Computed values

* Li5NbO5 [C2/m, no. 12]: vdW-DF-cx formation energy -2.40 eV/atom
* CaLaRu2Sn2 [P4mm], +4.5% biaxial strain in the (001) plane, other dimensions held: DFT (r2SCAN) lowest optical phonon at the zone centre (negative if imaginary) 68.61 cm⁻¹
* ordered Mg0.2Zn0.8O [I4/mmm, no. 139], +1.5% biaxial strain in the (100) plane, other dimensions held: hybrid DFT (HSE06) calculated smallest direct gap 3.824 eV [measured: Mg0.2Zn0.8O (alloy, Fm-3m): smallest direct gap = 4.73 eV (film, abstract says band gap)]
* ordered RbCl0.25Br0.75 [Pm-3m, no. 221]: DD-r2SCANH calculated smallest direct gap 7.724 eV
* sodium tribromide [P-1, no. 2]: DFT-PBEsol (remark: doubtful: it relaxed to a cell whose proportions differ from the given one's by over 8%) static dielectric constant 15.9
* NaNCO [R-3, no. 148]: CAM-B3LYP calculated band gap 9.26 eV
* ordered WGe0.5Si1.5 [P4mm, no. 99]: r2SCAN+SOC calculated band gap 0.00 eV
* Y3Ag2Ga [P4/mmm, no. 123]: DFT (r2SCAN) volume 23.5 Å³/atom
* Y2SiTe [P4/mmm]: DFT (LDA) lowest optical phonon at the zone centre (negative if imaginary) 69.99 cm⁻¹
* TiRh7 [Fm-3m, no. 225], +1% biaxial strain in the (001) plane: DFT-PBEsol (remark: without LO-TO splitting) highest zone-center phonon 260 cm-1
* ordered YIn0.5Al0.5N2 [P3m1, no. 156]: WC electron effective mass 0.17 m_e
* barium cyanamide [R-3m, no. 166]: SCAN+rVV10 calculated band gap 3.03 eV
* SnGe4Si [Imm2, no. 44], at 3 GPa: optB88-vdW volume 24.4 Å³/atom
* Ag2PbBr4 [C2/m]: hybrid DFT (HSE06) (remark: doubtful: the k-points may have missed a band edge, or a crossing of bands) calculated band gap 3.49 eV
* CaHfO3 [R3c]: WC formation energy -3.65 eV/atom [measured: CaHfO3 (Pnma): formation enthalpy = -425.1 kcal/mol (298 K)]
* RuAuSn4 [P4/mmm, no. 123]: PET-OMat-S (machine-learned potential) elastic constant C44 14.08 GPa, Poisson's ratio (Hill average) 0.394, longitudinal speed of sound in a polycrystal 3.209 km/s, transverse speed of sound in a polycrystal 1.344 km/s, elastic Debye temperature 157.6 K
* A15 V3Ir, -3% uniaxial strain along [001]: SevenNet-0 (machine-learned potential) (remark: without LO-TO splitting) highest zone-center phonon 217 cm-1
* MnFe2Rh [I4/mmm, no. 139]: DFT (LDA) magnetic moment 0.35 μB/atom
* ordered Al0.25In0.75P [P-43m, no. 215], -1% uniaxial strain along [111]: DFT-PBEsol energy relative to the unstrained cell 0.859 meV/atom, uniaxial stress, positive in tension -1.142 GPa
* YAu2Al2 [I4/mmm, no. 139]: MS-B86bl formation energy -0.84 eV/atom
* PtCdAg2 [P-6m2, no. 187]: DFT-PBEsol volume 16.7 Å³/atom
* K2InTlI6 [R3]: DFT-PBEsol calculated band gap 1.20 eV
* strontium hexafluoroplumbate [R-3, no. 148]: hybrid DFT (HSE06) calculated smallest direct gap 6.237 eV, shear modulus (Hill average) 16.88 GPa, Young's modulus (Hill average) 43.75 GPa, elastic constant C11 58.66 GPa, elastic constant C12 14.94 GPa, elastic constant C13 32.36 GPa
* LuNbSe4 [P2/c]: DFT (r2SCAN) hole mass (harmonic mean over directions) 0.314 m_e, highest zone-centre vibration of the computed cell 280.3 cm⁻¹
* WMoCSi [Pmm2, no. 25]: LDA (VWN) calculated band gap 0.00 eV
* AuInS4 [C2/m, no. 12]: DFT (LDA) (remark: doubtful: it includes the strain energy of another functional's geometry) formation energy -0.23 eV/atom
* In3Ga2P3As2 [R3m]: DFT-PBEsol density 4.965 g/cm³, mean distance to the nearest neighbour 2.467 Å, lattice constant a 4.086 Å, lattice constant c 50.42 Å, mean distance from the As site to its 4 nearest neighbours 2.580 Å
* AuNCO [P2_1/m, no. 11]: rev-vdW-DF2 lowest optical phonon at the zone centre (negative if imaginary) 54.30 cm⁻¹
* Ga3AlP2Sb2 [Cmm2], +4.5% uniaxial strain along [001], other dimensions held: hybrid DFT (HSE06) (remark: without LO-TO splitting) highest zone-center phonon 367 cm-1
* MnPt5 [Cmmm, no. 65], -2% biaxial strain in the (010) plane: DFT (r2SCAN) (remark: without LO-TO splitting) highest zone-center phonon 222 cm-1
* Sn2Ge2SSe3 [Pm], +1% biaxial strain in the (001) plane: hybrid DFT (HSE06) calculated smallest direct gap 1.539 eV
* Pb3SnSe3S [Cm, no. 8]: r2SCAN+rVV10 energy of mixing from Pb3SnS4 and Pb3SnSe4 in the C2/m structure 3.952 meV/atom